First-principles data

A15 Ta₃Sn, (001) biaxial strain, ε_∥ = -3.6%, ε_⊥ = 0 | hybrid DFT (HSE06) | calculated band gap: 0.00 eV; vs experiment: unstrained Ta3Sn (A15, Pm-3n): band gap 0 eV (a metal, no gap)
I4Br3F (Imm2) | r2SCAN+D3(BJ) | electron effective mass: 0.84 electron masses
SiSSe (C2/m), (001)-plane biaxial strain: -4.5% | rVV10 | calculated band gap: 1.73 eV
InGa2B2Bi5 (R3m) | DFT (r2SCAN) | density: 7.645 g/cm³ | mean distance to the nearest neighbour: 2.554 Å | lattice constant a: 4.281 Å | lattice constant c: 54.23 Å | mean distance from the Bi site to its first shell of neighbours: 2.594 Å
scheelite-type LuVO₄ (I4₁/a), (110)-plane biaxial strain: +1% | DFT (r2SCAN) | lattice constant c: 11.10 Å | density: 7.017 g/cm³ | mean distance to the nearest neighbour: 1.819 Å | shortest distance from V to its first shell of neighbours: 1.721 Å | longest distance from V to its first shell of neighbours: 1.731 Å | strain normal to the (110) plane: -0.899 %; vs experiment: LuVO4 (zircon-type, I41/amd): density 6.266 g/cm³ (single crystal, 296 K, X-ray density, single-crystal X-ray diffraction)
Sr2PtPd3 (R-3m), +0.8% biaxial strain in the (10-10) plane | DFT-PBEsol (remark: without LO-TO splitting) | highest zone-center phonon: 218 cm⁻¹
LiIr (P-6m2) | DFT (r2SCAN) (remark: doubtful) | mean Fermi velocity: 4.855 10⁵ m/s
CuBC₄N₄ (P4̄3m), ε = -4.5% along [001], all other strain components zero | HSEsol | calculated band gap: 4.89 eV
Ti₅Pt₃ (Im3̄m) | DFT (r2SCAN) | density: 10.96 g/cm³ | mean distance to the nearest neighbour: 2.728 Å | lattice constant a: 6.299 Å | mean distance from the Pt site to its 8 nearest neighbours: 2.728 Å
Rb₂ZnGeS₄ (I4̄2m) | optB86b-vdW | formation energy: -1.01 eV per atom
ilmenite-type LiNbO₃ (R3̄), (112̄0)-plane biaxial strain: +1% | DFT (r2SCAN) (remark: without LO-TO splitting) | highest zone-center phonon: 788 cm⁻¹; vs experiment: unstrained LiNbO3 (R-3): highest zone-centre phonon 738 cm⁻¹ (powder, Raman scattering)
Nb₂Pd (I4/mcm), (001)-plane biaxial strain: -0.8% | MACE-MPA-0 (machine-learned potential) | lowest optical phonon at the zone centre (negative if imaginary): 80.26 cm⁻¹
Ni4AuSn3 (P4/mmm) | OFR2 (remark: doubtful: it includes the strain energy of another functional's geometry) | formation energy: -0.03 eV per atom
Ba2MgS2Br2 (I4/mmm) | HSE06+BSE | binding energy of the lowest direct exciton: 0.504 eV | refractive index at 589 nm with excitons: 2.181
Sc₂InN₃ (P3̄m1), under uniaxial strain of -0.5% in the [0001] direction | rSCAN | energy relative to the unstrained cell: 0.356 meV/atom | uniaxial stress, positive in tension: -1.869 GPa
Ba₂V₂Se₂OF₂ (I4/mmm) | DFT-PBEsol (remark: not the ground state; doubtful: it relaxed to a cell whose proportions differ from the given one's by over 8%) | volume: 17.8 Å³ per atom
ZnIn₂GeN₄ (Pm) | hybrid DFT (HSE06) | calculated band gap: 0.96 eV
LaIrPt (P-6m2), on the lattice of LaIrNi | DFT-PBEsol (remark: doubtful) | phonon-limited resistivity at 300 K: 43.5 μΩ cm
Mn3Ga (Fm-3m) | vdW-DF-cx (remark: not the ground state) | density of states within about 0.2 eV of the Fermi level: 1.072 states/eV per atom | mean Fermi velocity: 1.915 10⁵ m/s | spin polarisation near the Fermi level: 43.75 % | largest spin moment on one atom: 3.047 μB; vs experiment: Mn3Ga (D0_22, I4/mmm): ordered moment 3.29 μB (for Mn, 2b site, total magnitude, tilted 21 deg from c-axis, neutron diffraction)
Sr₃Ca₃GeS₈ (R3̄m) | DFT-PBEsol | lowest optical phonon at the zone centre (negative if imaginary): 71.32 cm⁻¹
Sr3Bi2 (P-3m1) | HSE12s | lowest optical phonon at the zone centre (negative if imaginary): 55.83 cm⁻¹
MgWSe₄ (C2/c) | rVV10 | volume: 25.5 Å³ per atom
Sc₂RuGa (P4/mmm), at p = 1.5 GPa | DFT-PBEsol (remark: without LO-TO splitting) | highest zone-center phonon: 308 cm⁻¹
hexagonal GaS, under uniaxial strain of +3% in the [112̄0] direction | HSE06+D3 | calculated band gap: 2.24 eV; vs experiment: unstrained GaS (P63/mmc): band gap 2.5 eV